Calculated properties

Q: What does r2SCAN meta-GGA give for AgInRuH6 (space group P312)?
A: The lowest Γ-point phonon frequency excluding acoustic modes (imaginary reported as negative) is 66.93 cm^-1, the average ε_∞ is 7.502 and the n_∞ (orientational average) is 2.739.

Task: estimate the MACE-MPA-0 (machine-learned potential) result for AlCWZr (space group P-3m1).
Answer: incompressibility 137 GPa

Task: estimate the r2SCAN meta-GGA result for AsNb3P2 (space group Fdd2).
Answer: cell volume per atom 16.5 Å3/atom

Q: What does DFT (PBEsol) give for Hf2MoNi (space group P4/mmm)?
A: The elastic tensor component C13 is 109.7 GPa, the elastic tensor component C33 is 257.5 GPa, the elastic tensor component C44 is 56.87 GPa, the VRH Poisson's ratio is 0.334, the longitudinal sound velocity v_l (polycrystalline) is 4.399 km s⁻¹ and the polycrystalline transverse sound velocity is 2.196 km s⁻¹.

Q: What does SevenNet-0 (machine-learned potential) give for HfPd6Zn (space group P4/mmm)?
A: The lowest Γ-point phonon frequency excluding acoustic modes (imaginary reported as negative) is 76.84 cm^-1.

Task: estimate the HSE06 hybrid DFT result for Gd3OSc (space group Pm-3m) (+2.4% biaxial strain in the (001) plane) (remark: not the ground state).
Answer: cell volume per atom 25.3 Å3/atom

Task: estimate the rev-vdW-DF2 result for Ta3Nb (space group Fm-3m).
Answer: lowest Γ-point phonon frequency excluding acoustic modes (imaginary reported as negative) 122.5 cm^-1

Q: What does DFT (PBEsol) give for Ca2GaO6Sb (space group I4/m)?
A: The static k value is 27.9.

Q: What does revTPSS give for CGaTa2 MAX phase (space group P63/mmc)?
A: The cell volume per atom is 14.0 Å3/atom.

Task: estimate the r2SCAN meta-GGA result for C49 hafnium disilicide (space group Cmcm) (at 4 GPa).
Answer: cell volume per atom 15.7 Å3/atom
When HfSi2 (Cmcm) at ambient pressure is measured, the volume is 16.23 Å³/atom (diffraction).

Task: estimate the HSE06 hybrid DFT result for InLiNa4O4 (space group C2).
Answer: maximum phonon frequency at Γ (simulation cell) 539.1 cm^-1 and Li5InO4–Na5InO4 mixing energy (C2/m endmembers as reference) 33.15 meV per atom

Q: What does GAM give for PtPd6Cu (space group Fm-3m)?
A: The density of states N(E) averaged over approximately E_F ± 0.2 eV is 1.718 states/eV per atom.